PET-OMat-S (machine-learned potential) gives In₂CaSiO₆ [#9] (at 2 GPa) an atomic volume of 13.3 Å3/atom.
PET-MAD-S 1.6 (machine-learned potential) predicts that Ca₂GeS₄ [#11] (-2.4% uniaxial strain along [001]) has an atomic volume of 22.8 Å3/atom.
PET-MAD-S 1.6 (machine-learned potential) predicts that Nb6Cr2Sn [Imm2] (-3% biaxial strain in the (001) plane) has an atomic volume of 16.5 Å3/atom.
DFT (LDA) gives rhombohedral graphite (carbon) an atomic volume of 8.4 Å3/atom. As measured, C (R-3m) has a volume of 8.74 Å³/atom (diffraction).
DFT (PBEsol) predicts that NiMn₄InSe₈ [#216] has an atomic volume of 20.3 Å3/atom.
DFT (PBEsol) gives Ti₂Sc₄N [#139] an atomic volume of 19.7 Å3/atom.
DFT (PBEsol) predicts that ScRhGe [P-62m] (-0.8% uniaxial strain along [11-20]) has an atomic volume of 16.0 Å3/atom.
DFT (r2SCAN) gives B1 zirconium carbide an atomic volume of 13.1 Å3/atom. Experimentally, ZrC (Fm-3m) has a volume of 12.98 Å³/atom (298 K, diffraction).
DFT (r2SCAN) gives La2Cu2Au3 [C2/m] (at 2 GPa) an atomic volume of 20.5 Å3/atom.
DFT (PBEsol) gives NiPt₅Fe₄ [#123] (at 6 GPa) an atomic volume of 13.0 Å3/atom.
DFT (PBEsol) gives Zr2TiRh3 [Immm] (+3% uniaxial strain along [001]) an atomic volume of 16.9 Å3/atom.
DFT (PBEsol) gives BiBa₅SbO₂ [#8] an atomic volume of 33.1 Å3/atom.
MACE-MPA-0 (machine-learned potential) gives BiIn₂Au₈ [#2] (-0.8% biaxial strain in the (100) plane) (remark: doubtful) an atomic volume of 20.9 Å3/atom.
PET-OMat-S (machine-learned potential) gives Ni₃Co₆NbTi₂ [#160] (+1% biaxial strain in the (11-20) plane) an atomic volume of 11.9 Å3/atom.
PET-OMat-S (machine-learned potential) predicts that TaNb3As2P2 [C2] (+3% biaxial strain in the (001) plane) has an atomic volume of 17.8 Å3/atom.
HSE06+D3 gives C₁₄H₂₄Ge₂ [#12] an atomic volume of 10.0 Å3/atom.
DFT (PBEsol) predicts that CoCeGeH [#129] (-1.6% biaxial strain in the (110) plane) has an atomic volume of 13.8 Å3/atom. As measured, unstrained CoCeGeH (P4/nmm) has a volume of 15.78 Å³/atom (diffraction).
DFT (PBEsol) predicts that CdHgMg₂Se₄ [#156] has an atomic volume of 27.4 Å3/atom.
SOGGA predicts that NiCo₂HfSi₅ [#156] has an atomic volume of 13.6 Å3/atom.
MACE-MPA-0 (machine-learned potential) predicts that Cu2ZnSiS2Se2 [Fmm2] (at 12 GPa) has an atomic volume of 17.8 Å3/atom.
DFT (r2SCAN) predicts that Ba2Ag2S2Se [C2/m] has an atomic volume of 28.5 Å3/atom.
DFT (PBEsol) gives potassium hydrogen selenite (KHSeO₃) [#2] an atomic volume of 14.0 Å3/atom.
DFT (PBEsol) gives Na2ScMnO4 [P2/m] an atomic volume of 11.0 Å3/atom.
DFT (PBEsol) predicts that Ba2Au6SiGe [P4mm] (at 2 GPa) has an atomic volume of 21.7 Å3/atom.
DFT (r2SCAN) gives Ba2LuWO6 [P4/mmm] (P4/mmm order with 67% unlike pairs) an atomic volume of 14.6 Å3/atom.
DFT (r2SCAN) gives TiLiRbF₆ [#149] an atomic volume of 15.8 Å3/atom.
DFT (r2SCAN) gives beta-gallium nitride an atomic volume of 11.4 Å3/atom. When GaN (P63mc) is measured, the volume is 11.52 Å³/atom (diffraction).
hybrid DFT (HSE06) predicts that Ag₂CuAu₉ [#65] has an atomic volume of 17.1 Å3/atom.
hybrid DFT (HSE06) gives ScAuGa [P-62m] an atomic volume of 18.3 Å3/atom.
AM05 predicts that U2N2Se [P-3m1] has an atomic volume of 16.4 Å3/atom.
PBEsol+D3 predicts that Li2PbF6 [R3] has an atomic volume of 12.3 Å3/atom.
DFT (PBEsol) predicts that SiSn [Cm] (-0.5% biaxial strain in the (001) plane) has an atomic volume of 28.9 Å3/atom.